Simulation summary

According to PBE0, marcasite-type OsAs2 has a volume of 16.8 A^3/atom. As measured, it has a volume of 16.82 Å³/atom (diffraction).

According to PBE, chalcopyrite zinc silicon phosphide [I-42d] has a volume of 19.3 A^3/atom.

According to HSEsol, K2EuSiSe5 [P2_1/c] has a computed bandgap energy of 2.11 eV. Measurements on K2EuSiSe5 (P21/c) find a band gap of 2.0 eV (monoclinic).

At the HSE06+D3 level, chalcopyrite cadmium tin phosphide shows a computed minimum direct band gap of 1.37 eV. In experiments on it, the band gap is 1.17 eV.

According to HSE06+D3, high-temperature Ru2Ge3 has a volume of 14.5 A^3/atom. Experiment gives Ru2Ge3 (P-4c2) a volume of 14.76 Å³/atom (diffraction).

According to AM05, ZnAl2O4 spinel [Fd-3m] has a bulk modulus of 199 GPa. In the lab, ZnAl2O4 (Fd-3m) shows a bulk modulus of 207 GPa (spinel, single crystal, 298 K, adiabatic, Brillouin scattering).

At the PET-OMATPES (a learned potential that was trained on r²SCAN), at its own relaxed structure and not DFT's level, ThRh3 [Pm-3m] shows an E_f of -0.73 eV/atom. In experiments on it, the formation enthalpy is -321.7 kJ/mol (cubic, 298 K).

According to PBE+D3, B2 IrAl [Pm-3m] has a lattice parameter along the a axis of 2.986 angstrom. In experiments on it, a = 2.983 Å (CsCl type).

According to PBE, Heusler Co2MnGe has a magnetization M of 1.25 μ_B/atom. In the lab, it shows a saturation moment per atom of 1.278 μB (saturation magnetisation).

According to r²SCAN+rVV10, alpha-cesium chloride [Pm-3m] has an E_f of -2.34 eV/atom. In experiments on it, the formation enthalpy is -443.1 kJ/mol (298.15 K, evaluated thermochemical data).

According to rVV10, Pd2Si [P-62m] has a volume of 14.8 A^3/atom. As measured, it has a volume of 13.94 Å³/atom (diffraction).

According to PET-OMat (a learned potential that was trained on PBE), at its own relaxed structure and not DFT's, monoclinic gallium oxide has a volume of 11.0 A^3/atom. When it is measured, the volume is 10.44 Å³/atom (273 K, diffraction).

At the BLYP level, perovskite potassium copper fluoride [I4/mcm] shows a frequency of the highest optical mode at Γ with LO–TO splitting of 475 cm^-1.

At the r²SCAN+D4 level, monticellite (calcium magnesium orthosilicate) [Pnma] shows a volume of 12.0 A^3/atom. Experimentally, it has a volume of 12.20 Å³/atom (diffraction).

At the HSEsol level, layered perovskite strontium pyroniobate [Cmc2_1] shows an E_f of -3.11 eV/atom.

At the vdW-DF3-opt2 level, KAsSe2 [Cc] shows an E_f of -0.60 eV/atom.

At the r²SCAN+rVV10 level, zinc-blende gallium nitride [F-43m] shows an E_f of -0.71 eV/atom. When GaN (P63mc) is measured, the formation enthalpy is -37.7 kcal/mol (standard heat of formation extracted from N2 equilibrium pressure curve, equilibrium N2 pressure).

According to r2SCAN, rock-salt barium selenide has a computed bandgap energy of 2.32 eV. Experiment gives it a band gap of 3.42 eV (NaCl type, single crystal, 2 K, indirect, X conduction band to Gamma valence band).

According to vdW-DF2, rock-salt lanthanum monosulfide has an E_f of -2.26 eV/atom. Experimentally, it has a formation enthalpy of -464.42 kJ/mol, or -2.4067 eV/atom (298 K).

At the HISS level, copper iron selenide [P-42m] (r²SCAN-relaxed geometry) shows a computed bandgap energy of 1.77 eV.

According to revPBE, Pb4V2O4(Se2O5)(SeO3)4 [Fdd2] (remark: it relaxed far from the starting structure) has a lattice parameter along the a axis of 12.611 angstrom, a cell length b of 28.965 angstrom and a unit-cell parameter c of 14.396 angstrom. Experiment gives it a = 12.215, b = 25.029, c = 13.015 Å (296 K, diffraction, on the paper's own axes).

At the revPBE+D3 level, rock-salt yttrium monosulfide shows a longitudinal sound speed cl of 5.81 km/s, a transverse sound velocity of 3.11 km/s and a T_Debye of 348 K. Measurements on it find a longitudinal speed of sound of 5.79 km/s (from the elastic constants, on a single crystal), a transverse speed of sound of 3181 m/s (NaCl type, polycrystal) and a Debye temperature of 387 K (NaCl structure, from elastic constants).

At the PBE level, cubic Laves phase LaRu2 shows a La spin moment of 0.00 μB and a Ru spin moment of 0.00 μB.

According to r²SCANh, m-gallium telluride (after r2SCAN+rVV10 structural relaxation) has a computed minimum direct band gap of 1.81 eV. Measurements on GaTe (C2/m) find a band gap of 1.69 eV (298 K).

At the B3LYP level, pyrite-type platinum diarsenide shows a lattice parameter along the a axis of 6.090 angstrom. In the lab, PtAs2 (Pa-3) shows a = 5.966 Å (diffraction).

According to rev-vdW-DF2, γ′-trinickel aluminide has a modulus of elasticity in shear (isotropic) of 89.3 GPa, a polycrystalline Young's modulus E of 232 GPa, an isotropic transverse contraction ratio of 0.297, a C11 of 256 GPa, a C12 of 157 GPa and a C13 of 157 GPa. As measured, Ni3Al (Pm-3m) has a shear modulus of 77.3 GPa (L1_2), a Young's modulus of 203.1 GPa (polycrystal, 298 K), a Poisson's ratio of 0.305 (cubic L12, ceramic, 300 K), a C11 of 223 GPa (L1_2, single crystal, 298 K) and a C12 of 148 GPa (quoted from Yoo).

At the PBEsol level, rutile chromium dioxide [P4_2/mnm] shows a lattice parameter along the a axis of 4.392 angstrom and a unit-cell parameter c of 2.887 angstrom. In experiments on it, a = 4.421 Å (rutile).

According to optB88-vdW, La3Si2 [P4/mbm] has an E_f of -0.63 eV/atom.

At the PBEsol level, rock-salt ytterbium monosulfide [Fm-3m] shows an E_f of -2.23 eV/atom. As measured, it has a formation enthalpy of -97.9 kcal/mol (298 K).

According to r2SCAN, cubic tin telluride has a bulk modulus of 44 GPa. Measurements on it find a bulk modulus of 37.8 GPa (isotropic average of measured elastic constants).

According to BEEF-vdW, CaPtO3 [Cmcm] has a volume of 12.0 A^3/atom. In experiments on it, the volume is 11.40 Å³/atom (diffraction).

At the HSE06 level, Hf3Si2 [P4/mbm] shows an E_f of -0.86 eV/atom.